Calculated properties

rutile-type molybdenum(IV) oxide; LAK; near-Fermi-level density of states (DOS, window half-width ≈ 0.2 eV): 0.304 states/eV per atom
Heusler Fe2MnSi; DFT (PBE); near-Fermi-level density of states (DOS, window half-width ≈ 0.2 eV): 1.001 states/eV per atom; ⟨v_F⟩: 1.299 10⁵ m/s; spin polarisation in the vicinity of the Fermi level: 98.48 %; highest spin moment of any atom: 2.418 Bohr magnetons
titanium vanadium oxide TiVO4 [Cmmm], -1% uniaxial strain along [001]; PW91; near-Fermi-level density of states (DOS, window half-width ≈ 0.2 eV): 0.456 states/eV per atom; spin polarisation in the vicinity of the Fermi level: 93.49 %; highest spin moment of any atom: 0.908 Bohr magnetons
stannous sulfide [P6_3/mmc]; rev-vdW-DF2; near-Fermi-level density of states (DOS, window half-width ≈ 0.2 eV): 0.156 states/eV per atom; ⟨v_F⟩: 5.538 10⁵ m/s; shear modulus (VRH average): 21.05 GPa; E_Hill: 55.33 GPa; energy per atom referenced to the Pnma structure: 115.3 meV/atom; ν_VRH: 0.314 [measured: SnS (Pnma): shear modulus = 23.1 GPa (at room temperature, from the speeds of sound, on a sintered polycrystal), Young's modulus = 39.6 GPa (ultrasonic pulse echo), Poisson's ratio = 0.37 (ultrasonic pulse echo)]